Y-doped AlN in the planar-constrained layered hexagonal phase (16.7% cation substitution, dopants sequentially filling neighboring (0001) planes), stress-free, Al40Y8N48 cell by r2SCAN+rVV10 (remark: not checked against measurements) → lattice constant a 3.449 Å, lattice constant c 4.282 Å
GaN (wurtzite), Zn content 8.33% and Hf content 8.33% of cation sites, (0001) film at -2% biaxial strain, one quasi-random Ga40Zn4Hf4N48 cell by r2SCAN meta-GGA (remark: not checked against measurements) → lattice constant a 3.163 Å, lattice constant c 5.269 Å
zinc blende GaN doped with 33.3% La on the cation sites, stress-free, one quasi-random Ga32La16N48 cell by DFT (PBEsol) (remark: not checked against measurements) → lattice constant a 4.819 Å
anatase polymorph of TiO2 with 1 La and 1 Sb incorporated substitutionally at Ti sites for every 8 formula units, lowest arrangement found, stress-free, space group P1, the ideal anatase cell's axes a ≤ b by DFT-LDA (remark: not checked against measurements) → lattice constant a 3.744 Å, lattice constant b 3.831 Å, lattice constant c 10.363 Å, volume per formula unit 37.15 Å³, largest deviation of a cell angle from 90° 0.8 degrees
rutile-structured TiO2 with Al-for-Ti and F-for-O substitutions (1 and 1, respectively, per 8-f.u. supercell), lowest arrangement found, (110) film at +2% biaxial strain, space group P1, the ideal rutile cell's axes a ≤ b by r2SCAN+rVV10 (remark: not checked against measurements) → lattice constant a 4.590 Å, lattice constant b 4.594 Å, lattice constant c 3.002 Å, volume per formula unit 31.65 Å³, largest deviation of a cell angle from 90° 0.9 degrees
L12 TaRh3 by r2SCAN meta-GGA → lattice constant a 3.865 Å; vs experiment: a = 3.86 Å (L1_2)
polar orthorhombic (Pca2_1) Hf0.5Zr0.5O2, Gd on 12.5% of cation sites, Si on 6.25% of cation sites, compensating O vacancies on 3.12% of O sites, stress-free, one quasi-random Hf13Zr13Gd4Si2O62 cell by r2SCAN+rVV10 (remark: not checked against measurements; a more distorted form of the stress-free polar phase is lower) → lattice constant a 5.250 Å, lattice constant b 5.086 Å, lattice constant c 5.112 Å
layered hexagonal (held flat) GaN with Y on 16.7% of the cation sites, clamped to the wurtzite phase's (0001) plane at -3% biaxial strain, one quasi-random Ga40Y8N48 cell by r2SCAN+rVV10 (remark: not checked against measurements) → lattice constant a 3.186 Å, lattice constant c 5.775 Å
Ta3AlC2 (P63/mmc) by r2SCAN meta-GGA → lattice constant a 3.088 Å, lattice constant c 19.188 Å; vs experiment: a = 3.1, c = 19.2 Å (293 K, diffraction)
hexagonal MgGa2 (P6_3/mmc, hexagonal) by r2SCAN meta-GGA → lattice constant a 4.283 Å, lattice constant c 6.934 Å; vs experiment: a = 4.343, c = 6.982 Å (diffraction)
polar orthorhombic (Pca21) ZrO2 with Nb on 12.5% of the cation sites and compensating vacancies on 3.12% of the cation sites, stress-free, one quasi-random Zr27Nb4O64 cell by DFT (PBEsol) (remark: not checked against measurements) → lattice constant a 5.248 Å, lattice constant b 5.024 Å, lattice constant c 5.059 Å
wurtzite-structure AlN with 6.25% anion-site occupancy by oxygen and 2.08% charge-compensating metal-site vacancies, (0001) film at -2% biaxial strain, Al47N45O3 cell by DFT-LDA (remark: not checked against measurements) → lattice constant a 3.028 Å, lattice constant c 4.991 Å
rock salt Al0.67Sc0.33N with In on 4.17% of the cation sites, stress-free, one quasi-random Al30Sc16In2N48 cell by r2SCAN+rVV10 (remark: not checked against measurements) → lattice constant a 4.242 Å
rock-salt AlN co-doped with 8.33 at.% Ca and 8.33 at.% Ti (cation basis), stress-free, one quasi-random Al40Ca4Ti4N48 cell by r2SCAN+rVV10 (remark: not checked against measurements) → lattice constant a 4.134 Å
rock-salt phase of Al0.75Sc0.25N containing 12.5 at.% Be (cation basis) with a compensating N-site vacancy fraction of 4.17%, stress-free, one quasi-random Al30Sc12Be6N46 cell by r2SCAN meta-GGA (remark: not checked against measurements) → lattice constant a 4.190 Å
C49 HfSi2 (Cmcm) by r2SCAN meta-GGA → lattice constant a 3.6561 Å, lattice constant b 14.5896 Å, lattice constant c 3.6414 Å; vs experiment: a = 3.677, b = 14.55, c = 3.649 Å (X-ray diffraction, on the paper's own axes)
Ga-substituted Al0.75Sc0.25N in the layered hexagonal phase, kept flat, with Ga at 16.7% cation-site occupancy, clamped to the wurtzite phase's (0001) plane at -1% biaxial strain, one quasi-random Al28Sc12Ga8N48 cell by DFT-LDA (remark: not checked against measurements) → lattice constant a 3.175 Å, lattice constant c 4.546 Å
Lu-substituted GaN in the layered hexagonal phase, kept flat, with Lu at 25% cation-site occupancy, stress-free, one quasi-random Ga36Lu12N48 cell by DFT-LDA (remark: not checked against measurements) → lattice constant a 3.430 Å, lattice constant c 4.625 Å
wurtzite-structure Al0.67Sc0.33N with 8.33% of its cation sites occupied by Ga, (0001) film at -3% biaxial strain, one quasi-random Al28Sc16Ga4N48 cell by r2SCAN meta-GGA (remark: not checked against measurements) → lattice constant a 3.170 Å, lattice constant c 5.202 Å
zinc blende AlN with Zn on 12.5% of the cation sites and Si on 12.5% of the cation sites, stress-free, one quasi-random Al36Zn6Si6N48 cell by DFT (PBEsol) (remark: not checked against measurements) → lattice constant a 4.372 Å
cubic aluminium antimonide (F-43m, cubic) by HSE06 (as a correction to r2SCAN forces) → lattice constant a 6.154 Å; vs experiment: a = 6.135 Å (zinc blende)
AlN (wurtzite), Zn content 16.7% and Ge content 16.7% of cation sites, stress-free, one quasi-random Al32Zn8Ge8N48 cell by r2SCAN meta-GGA (remark: not checked against measurements) → lattice constant a 3.134 Å, lattice constant c 5.066 Å
wurtzite-structure AlN with 16.7% of its cation sites occupied by B, (0001) film at -3% biaxial strain, one quasi-random Al40B8N48 cell by r2SCAN+rVV10 (remark: not checked against measurements) → lattice constant a 2.928 Å, lattice constant c 4.941 Å
Lu-substituted AlN in the layered hexagonal phase, kept flat, with Lu at 50% cation-site occupancy, stress-free, one quasi-random Al24Lu24N48 cell by r2SCAN+rVV10 (remark: not checked against measurements) → lattice constant a 3.580 Å, lattice constant c 4.551 Å
Heusler Pd2HfAl (Fm-3m, cubic) by RPBE (remark: the lattice has imaginary phonons at 295 K in one or more functionals) → lattice constant a 6.479 Å; vs experiment: a = 6.37 Å (L2_1, polycrystal, powder XRD Rietveld)
wurtzite GaN with La on 16.7% of the cation sites, (0001) film at +1% biaxial strain, one quasi-random Ga40La8N48 cell by r2SCAN meta-GGA (remark: not checked against measurements) → lattice constant a 3.355 Å, lattice constant c 5.306 Å
AlN (wurtzite), Ca content 25% and Si content 25% of cation sites, stress-free, one quasi-random Al24Ca12Si12N48 cell by r2SCAN meta-GGA (remark: not checked against measurements) → lattice constant a 3.243 Å, lattice constant c 5.085 Å
rhombohedral Na5Sn2 (R-3m, rhombohedral) by r2SCAN meta-GGA → lattice constant a (hexagonal axes) 5.412 Å, lattice constant c (hexagonal axes) 22.235 Å
tetragonal Pt5TlAs (P4/mmm, tetragonal) by r2SCAN meta-GGA → lattice constant a 4.034 Å, lattice constant c 7.202 Å
orthorhombic CaPdIn4 (Cmcm, orthorhombic), axes a < c < b by r2SCAN meta-GGA → lattice constant a 4.490 Å, lattice constant b 16.718 Å, lattice constant c 7.557 Å
AlN (wurtzite), In content 12.5% and Y content 12.5% of cation sites, stress-free, one quasi-random Al36In6Y6N48 cell by HSE06 hybrid DFT (remark: not checked against measurements) → lattice constant a 3.244 Å, lattice constant c 5.141 Å
B2 TiOs (Pm-3m, cubic) by DFT (PBEsol) → lattice constant a 3.062 Å; vs experiment: a = 3.081 Å (B2)